{"compound": "Ge₃SSeTe", "space_group": "No. 1", "system": "neutral Ge vacancy (V_Ge) (next to 2 S, 3 Se and 1 Te), 36-atom host supercell", "method": "HSE06 hybrid DFT", "calculated largest energy gap near the Fermi level [eV]": 0.677, "calculated energy gap between occupied and unoccupied states [eV]": 0.000}
{"compound": "monoclinic ZrO₂", "space_group": "No. 14", "method": "HSE06 hybrid DFT", "calculated largest energy gap near the Fermi level [eV]": 5.205, "calculated energy gap between occupied and unoccupied states [eV]": 5.205, "measured": "band gap = 5.83 eV (monoclinic, direct)"}
{"compound": "FeSi-type RuSi", "space_group": "P213", "system": "Te substituting for Si, 1 in 16", "method": "HSE06 hybrid DFT", "calculated largest energy gap near the Fermi level [eV]": 0.389, "calculated energy gap between occupied and unoccupied states [eV]": 0.000, "measured": "undoped RuSi (P213): band gap = 0.31 eV (activated resistivity)"}
{"compound": "Cu2ZnSiS4", "space_group": "Pmn21", "system": "Re substituting for Si, 1 in 4", "method": "evGW0@r2SCAN", "calculated largest energy gap near the Fermi level [eV]": 0.999, "calculated energy gap between occupied and unoccupied states [eV]": 0.999, "measured": "undoped Cu2ZnSiS4 (wurtz-stannite, Pmn21): band gap = 2.97 eV (300 K, indirect)"}
{"compound": "ordered Ga₀.₃₇₅Al₀.₆₂₅As₀.₅Sb₀.₅", "space_group": "No. 160", "system": "substitutional Bi on the Sb site (Bi_Sb) (site 4 of 4), 1/12 substitution", "method": "HSE06 hybrid DFT", "calculated largest energy gap near the Fermi level [eV]": 0.570, "calculated energy gap between occupied and unoccupied states [eV]": 0.570}
{"compound": "LiLa₂FeO₆", "space_group": "No. 148", "system": "substitutional Bi on the Fe site (Bi_Fe), 1/4 substitution", "method": "HSE06 hybrid DFT", "remark": "not the ground state", "calculated largest energy gap near the Fermi level [eV]": 2.521, "calculated energy gap between occupied and unoccupied states [eV]": 2.521, "net spin magnetization integrated over the cell [μ_B]": 9, "maximum local spin moment [μ_B]": 2.735}
{"compound": "YSc₄InN₆", "space_group": "No. 6", "system": "neutral Sc vacancy (V_Sc) (site 4 of 4), 24-atom host supercell", "method": "HSE06 hybrid DFT", "remark": "doubtful: the moment doesn't fit the electron count, so bands are partly filled on this k-mesh", "calculated largest energy gap near the Fermi level [eV]": 1.219, "calculated energy gap between occupied and unoccupied states [eV]": 0.000, "net spin magnetization integrated over the cell [μ_B]": 2, "maximum local spin moment [μ_B]": 0.458}
{"compound": "As4K7Nb", "space_group": "#31", "system": "substitutional rubidium impurity at the potassium site (3-fold site), 1-in-14 replacement", "method": "HISS", "calculated largest energy gap near the Fermi level [eV]": 1.913, "calculated energy gap between occupied and unoccupied states [eV]": 1.913, "measured": "undoped As4K7Nb (Pmn21): band gap = 1.8 eV"}
{"compound": "thortveitite-type In₂Ge₂O₇", "system": "substitutional Co on the Ge site (Co_Ge), 1/8 substitution", "method": "evGW0@r2SCAN", "calculated largest energy gap near the Fermi level [eV]": 3.524, "calculated energy gap between occupied and unoccupied states [eV]": 3.524, "measured": "undoped In2Ge2O7 (C2/m): band gap = 4.43 eV"}
{"compound": "BaCrO₄", "space_group": "No. 141", "method": "HSE06 hybrid DFT", "calculated largest energy gap near the Fermi level [eV]": 3.846, "calculated energy gap between occupied and unoccupied states [eV]": 3.846, "measured": "BaCrO4 (Pnma): band gap = 2.6 eV"}
{"compound": "MgCd₅S₆", "space_group": "No. 146", "system": "substitutional Sb on the S site (Sb_S) (site 4 of 4), 4.17% Sb substitution", "method": "DD-PBE0", "remark": "doubtful: the k-mesh, or the interpolation on it, may be too coarse", "calculated largest energy gap near the Fermi level [eV]": 0.995}
{"compound": "ordered In₀.₁₂₅Ga₀.₈₇₅P₀.₂₅As₀.₇₅", "space_group": "No. 35", "system": "substitutional Ge on the As site (Ge_As) (site 3 of 3), 1/12 substitution", "method": "HSE06 hybrid DFT", "calculated largest energy gap near the Fermi level [eV]": 1.154, "calculated energy gap between occupied and unoccupied states [eV]": 0.000}
{"compound": "VO₃", "space_group": "No. 12", "system": "substitutional N on the O site (N_O) (site 4 of 6), 1/24 substitution", "method": "HSE06+D3(BJ)", "remark": "doubtful", "calculated largest energy gap near the Fermi level [eV]": 1.112}
{"compound": "Al₆As₅Sb", "space_group": "No. 146", "method": "r2SCAN meta-GGA", "calculated largest energy gap near the Fermi level [eV]": 1.886, "calculated energy gap between occupied and unoccupied states [eV]": 1.886}
{"compound": "Mg2Zn5S7", "space_group": "R3m", "system": "Li substituting for Zn (site 5 of 5), 1 in 15", "method": "HSE06 hybrid DFT", "calculated largest energy gap near the Fermi level [eV]": 3.388, "calculated energy gap between occupied and unoccupied states [eV]": 0.000}
{"compound": "InSb₃S₆", "space_group": "No. 36", "system": "neutral In vacancy (V_In), 40-atom host supercell", "method": "r2SCAN+D3(BJ)", "calculated largest energy gap near the Fermi level [eV]": 1.220, "calculated energy gap between occupied and unoccupied states [eV]": 0.000}
{"compound": "BaNiO₂", "space_group": "No. 63", "method": "LDA+U", "calculated largest energy gap near the Fermi level [eV]": 2.125, "calculated energy gap between occupied and unoccupied states [eV]": 2.125}
{"compound": "Ca₃V₂O₈", "space_group": "No. 12", "system": "substitutional Au on the vanadium site (Au_V), 1/8 substitution", "method": "DFT (PBEsol)", "calculated largest energy gap near the Fermi level [eV]": 2.112, "calculated energy gap between occupied and unoccupied states [eV]": 0.296, "measured": "undoped Ca3V2O8 (R3c): optical gap = 3.5 eV (fundamental absorption boundary, optical absorption)"}
{"compound": "Ca4Hf4O11", "space_group": "Pm", "method": "DD-RSH-CAM", "calculated largest energy gap near the Fermi level [eV]": 3.729, "calculated energy gap between occupied and unoccupied states [eV]": 2.090}
{"compound": "B4 MgSe", "system": "substitutional Te on the Se site (Te_Se), 1/18 substitution", "method": "HSE06@PBE", "calculated largest energy gap near the Fermi level [eV]": 3.498, "calculated energy gap between occupied and unoccupied states [eV]": 3.498, "measured": "undoped MgSe (zinc blende, F-43m): band gap = 4.05 eV (300 K)"}
{"compound": "Cu2ZnSnS4", "space_group": "I-4", "system": "Ca substituting for Zn, 1 in 4", "method": "r2SCANh", "calculated largest energy gap near the Fermi level [eV]": 1.187, "calculated energy gap between occupied and unoccupied states [eV]": 1.187}
{"compound": "ordered Mg₀.₂₅Zn₀.₆₈₇₅Cd₀.₀₆₂₅Se", "space_group": "No. 119", "method": "r2SCAN+D4", "calculated largest energy gap near the Fermi level [eV]": 2.147, "calculated energy gap between occupied and unoccupied states [eV]": 2.147}
{"compound": "Ga4Al4Te3Se5", "space_group": "P3m1", "system": "Cl substituting for Se (site 2 of 5), 1 in 20", "method": "r2SCAN+D3(BJ)", "remark": "doubtful", "calculated largest energy gap near the Fermi level [eV]": 0.228}
{"compound": "CsGeO6I", "space_group": "P312", "system": "neutral H interstitial, 27-atom cell", "method": "BLYP", "remark": "doubtful", "calculated largest energy gap near the Fermi level [eV]": 1.544}